Computed values

Ga2In4P3As3 (Cm, No. 8) by PET-OMat-S (machine-learned potential) -> incompressibility 56 GPa
Ga4Al4N7P (Cm) by MACE-MPA-0+D3(BJ) (machine-learned potential) -> formation enthalpy -0.9 eV/atom
WC-type NbN, at 10 GPa by r²SCAN -> theoretical bandgap energy 0.0 eV; vs lab value: NbN (phase not stated) at ambient pressure: band gap = 0 eV (a metal, no gap)
Na2H8AsPO10 (Pm, No. 6), at 3 GPa by revPBE -> theoretical bandgap energy 4.9 eV
V2TiHfO8 (Cm, No. 8) by MACE-MPA-0 (machine-learned potential) -> lowest ω_opt(Γ) (< 0 if imaginary) 70.45 cm⁻¹
Al2InP3 (P3m1, No. 156) by PET-OMAD-S (machine-learned potential) -> average volume per atom 22 Å³/atom
rock-salt GaN by GGA-PBE -> average volume per atom 10 Å³/atom; vs lab value: GaN (P63mc): volume = 11.52 Å³/atom (diffraction)
Al3P2As (P3m1, No. 156) by GW (G0W0@PBE) -> theoretical bandgap energy 2.0 eV
SrFe2HfO6 (R32), on the lattice of SrAl2HfO6 by r²SCAN -> average DOS within approximately ±0.2 eV of the Fermi level 0.428 states/eV per atom, spin polarization around the Fermi energy -48.33 %, maximum atom-resolved spin moment 3.525 μB
Zn2AuCo (P4/mmm, No. 123) by GGA-PBEsol -> crystallographic density D_x 12.10 g cm⁻³, mean distance to the closest neighbouring atom 2.542 Å, lattice parameter a 3.044 Å, cell length c 5.728 Å, ⟨d⟩ from the Co site to its 12 NNs 2.647 Å
Rh4Eu2BaGe16 (I4/mmm, No. 139) by PBE+U -> theoretical E_g sampled on the k-grid (possibly larger than the full-zone gap, set to 0 when less than 0.1 eV) 0.00 eV
Co3Rh (P-6m2) by DFT-LDA (remark: doubtful: it includes the strain energy of another functional's geometry) -> formation enthalpy 0.1 eV/atom
Sn2GeSi3N8 (Pm), +1% biaxial strain in the (001) plane by GGA-PBEsol -> lattice parameter a 8.114 Å, b-axis length 3.115 Å, cell length c 8.084 Å, crystallographic density D_x 4.707 g cm⁻³, mean distance to the closest neighbouring atom 1.793 Å, minimum first-shell coordination distance d_min of Si 1.724 Å
GaInO3 (Cm, No. 8) by GGA-PBEsol -> average volume per atom 12 Å³/atom; vs lab value: GaInO3 (P63/mmc): volume = 11.42 Å³/atom (diffraction)
SnGeSb4Te8 (R-3m, No. 166), at 3 GPa by rev-vdW-DF2 -> volume change -6.343 %
Ga2AlNSb2 (P3m1) by GGA-PBE -> average volume per atom 24 Å³/atom